AM05 run on HInO2(100) slab [Pmn21, no. 31], slab thickness = 9.9 Å (remark: doubtful: it includes the strain energy of another functional's geometry) finished: specific surface energy = 1.2 J/m²
DFT (PBE) run on molybdenum diphosphide (MoP2) [C2/m, no. 12], (100)-oriented surface, slab thickness = 7.4 Å (remark: doubtful: it includes the strain energy of another functional's geometry) finished: specific surface energy = 1.5 J/m²
PBE+D3(BJ) run on InGa2N3 [Cmc21], (100) surface, 14.9 Å film finished: theoretical lowest direct bandgap = 1.206 eV
PET-MAD-S 1.6 (machine-learned potential) run on scheelite calcium wolframate finished: V/N = 13 Å3/atom; vs experiment: volume = 13.03 Å³/atom (diffraction)
DFT (PBE) run on hafnium(IV) oxide (HfO2) [Pca21, no. 29], (100)-oriented surface, slab thickness = 5.2 Å finished: electron affinity (EA) = 3.3 eV; vs experiment: HfO2 (phase not stated): electron affinity = 2.5 eV
PW91 run on lanthanum barium tantalum oxide (LaBa2TaO6) [C2/m, no. 12], (010)-oriented surface, slab thickness = 12.1 Å (remark: doubtful: it includes the strain energy of another functional's geometry) finished: specific surface energy = 1.1 J/m²
DFT (PBEsol) run on clinosafflorite (cobalt diarsenide), (010)-oriented surface, slab thickness = 8.7 Å finished: E_vac − E_F = 4.9 eV
DFT-LDA run on zinc-blende cadmium(II) telluride finished: V/N = 34 Å3/atom; vs experiment: volume = 34.01 Å³/atom (diffraction)
DFT (PBE) run on rhenium ruthenium platinum silicide (Re2RuPtSi2) [Pmn21, no. 31], (100)-oriented surface, slab thickness = 5.9 Å (remark: doubtful: it includes the strain energy of another functional's geometry) finished: specific surface energy = 2.4 J/m²
DFT (PBEsol) run on titanium molybdenum nitride (TiMoN2) [P-6m2, no. 187], tungsten substituting for titanium, substitution level 1/9 finished: unit cell dimension a = 2.871 angstrom, c-axis lattice parameter = 5.363 angstrom, average distance from the impurity site to the 6 nearest atoms = 2.120 angstrom, relative change in mean atomic volume = 0.422 %
revPBE run on NaAu2 [I41/amd], neutral Au vacancy, under -0.5% of biaxial strain in the (001) plane, 24-atom cell finished: mean density of states in a window of roughly ±0.4 eV centred on E_F = 0.268 states/eV per atom
DFT-LDA run on Ni2Cu3 intermetallic [C2/m, no. 12], (100)-oriented surface, slab thickness = 3.6 Å finished: mean density of states in a window of roughly ±0.2 eV centred on E_F = 1.121 states/eV per atom, spin polarization P close to the Fermi level = -54.36 %, largest on-site spin moment = 0.443 μ_B
MACE-MPA-0 (machine-learned potential) run on ordered Li2Se0.25S0.75 [Pm-3m, no. 221] finished: compression modulus = 36 GPa
HSEsol run on Al2B3N5 [R3m, no. 160], neutral aluminum vacancy defect (site 1 of 2), supercell size: 40 atoms (remark: doubtful: the moment doesn't fit the electron count, so bands are partly filled on this k-mesh) finished: theoretical largest energy gap near the Fermi level = 2.530 eV, theoretical energy separation between the highest filled and lowest empty states = 0.000 eV, total spin moment per cell = 1.502 μ_B, largest on-site spin moment = 0.568 μ_B
DFT (PBEsol) run on ordered Sc0.6Al0.4N [I4/mmm, no. 139], oxygen substituting for nitrogen (next to 4 Al and 2 Sc), doped with 10% oxygen (remark: doubtful) finished: total spin moment per cell = 0.231 μ_B, largest on-site spin moment = 0.040 μ_B
hybrid DFT (HSE06) run on Hf3ZrS4Se4 [Pm, no. 6], isolated sheet, 1 ML finished: ionization potential = 6.3 eV
DFT-LDA run on nickel antimonide sulfide (NiSbS) [P213, no. 198] finished: theoretical bandgap energy = 0.0 eV; vs experiment: band gap = 0 eV (metallic, no gap)
r²SCAN+rVV10 run on lanthanum iridium germanide (LaIrGe) [I41md, no. 109], lead substituting for iridium, substitution level 1/10 finished: mean density of states in a window of roughly ±0.4 eV centred on E_F = 0.650 states/eV per atom
DFT (PBE) run on CsLaZnTe3 [Cmcm] finished: unit cell dimension a = 4.601 angstrom, length of lattice vector b = 17.26 angstrom, c-axis lattice parameter = 12.25 angstrom; vs experiment: a = 4.536, b = 16.62, c = 12.085 Å (153 K, diffraction, on the paper's own axes)
PBE+D3(BJ) run on MoSSe [P-6m2, no. 187], chlorine substituting for selenium (site 1 of 2), substitution level 1/12 finished: ΔE_sub = 0.8 eV
DFT (r2SCAN) run on vanadium tungsten nitride (VWN2) [Imm2, no. 44], (100)-oriented surface, slab thickness = 4.2 Å finished: E_vac − E_F = 4.1 eV
SCAN run on YHf intermetallic [C2/m, no. 12] finished: mean density of states in a window of roughly ±0.4 eV centred on E_F = 1.110 states/eV per atom
hybrid DFT (HSE06) run on ordered Sn0.25Ge0.75 [P-3m1, no. 164] (remark: doubtful: the step to a band edge, which was taken from another method's bands, may not hold here) finished: theoretical energy separation between the highest filled and lowest empty states = 0.000 eV
DFT (PBEsol) run on tungsten carbide (W6C5) [C2/m, no. 12], (010)-oriented surface, slab thickness = 13.7 Å finished: theoretical bandgap energy = 0.0 eV
hybrid DFT (HSE06) run on titanium orthosilicate (TiSiO4) [Imm2, no. 44], (110)-oriented surface, slab thickness = 14.6 Å finished: electron affinity (EA) = 5.2 eV
DFT (r2SCAN) run on aluminum indium gallium antimonide (AlIn3Ga2Sb6) [P1, no. 1] finished: harmonic mean of the directional hole effective masses = 0.075 m0, mixing enthalpy with respect to Cc In2GaSb3 and Cc Al2GaSb3 = 2.852 meV per atom
PBE+D3(BJ) run on 1T-Nb2CS2, isolated sheet, 3 monolayers finished: mean density of states in a window of roughly ±0.2 eV centred on E_F = 0.284 states/eV per atom
DFT (PBEsol) run on cadmium zinc selenide (CdZn2Se3) [P63mc, no. 186], (10-10)-oriented surface, slab thickness = 7.1 Å finished: specific surface energy = 0.3 J/m²
PBE+D3 run on CdHgSSe(11-20) slab [R3m, no. 160], slab thickness = 6.5 Å finished: electron affinity (EA) = 4.4 eV
DFT (PBEsol) run on Cd2Zn3S3Se2 [R3m, no. 160] finished: conduction-band effective mass = 0.12 m0
DFT (PBEsol) run on cubic disilver oxide(111) slab [Pn-3m, no. 224], slab thickness = 8.1 Å finished: average nearest-neighbour interatomic distance = 2.044 angstrom, distance between the top and bottom atomic planes of the slab = 6.736 angstrom, minimum interatomic distance = 2.016 angstrom
PBE+D3(BJ) run on Sb4SSe3I4 [Pm, no. 6], chlorine substituting for selenium (site 2 of 3), substitution level 1/6 finished: ΔE_sub = 0.3 eV